Within r²SCAN, Ba2BiInS5 (Cmc21) is found to have a formation enthalpy of -1.5 eV atom⁻¹.
alpha-copper(I) thiocyanate was studied in GGA-PBE, where its formation enthalpy equals 0.2 eV atom⁻¹.
permingeatite (Cu3SbSe4) was studied in LDA, where its formation enthalpy equals -0.1 eV atom⁻¹. Experiment gives Cu3SbSe4 (I-42m) a formation enthalpy of -178 kJ/mol (at 298 K, by electromotive force measurements).
Within PET-OMATPES (a learned potential that was trained on r²SCAN), at its own relaxed structure and not DFT's, rock-salt CaO (Fm-3m) is found to have a formation enthalpy of -3.2 eV atom⁻¹. Measurements on it find a formation enthalpy of -3.294 eV/atom (cubic).
Within MACE-MPA-0 (a learned potential that was trained on PBE), at its own relaxed structure and not DFT's, the Ti-Co-Sn compound TiCoSn (F-43m) is found to have a formation enthalpy of -0.3 eV atom⁻¹.
Within rVV10, Th3P4-type La3Se4 is found to have a formation enthalpy of -2.0 eV atom⁻¹. Experiment gives it a formation enthalpy of -1.984 eV/atom (298 K).
Within GGA-PBE, the Rh-Ti-Sn compound Rh2TiSn (I4/mmm) is found to have a formation enthalpy of -0.7 eV atom⁻¹.
orthorhombic lead(II) chloride was studied in r²SCAN-L, where its formation enthalpy equals -1.4 eV atom⁻¹. When PbCl2 (Pnma) is measured, the formation enthalpy is -83 kcal/mol.
the platinum telluride PtTe (R-3m) was studied in rVV10, where its formation enthalpy equals -0.3 eV atom⁻¹.
Within r²SCAN, mercury indium sulfide (HgIn2S4) (Fd-3m) is found to have a formation enthalpy of -0.6 eV atom⁻¹.
otavite (cadmium carbonate) (R-3c) was studied in HSEsol, where its formation enthalpy equals -1.5 eV atom⁻¹. Measurements on it find a formation enthalpy of -750.6 kJ/mol.
rock-salt ThC (Fm-3m) was studied in MS2, where its formation enthalpy equals -0.2 eV atom⁻¹. Measurements on ThC (Fm-3m) find a formation enthalpy of -29.6 kcal/mol (single crystal, 298 K).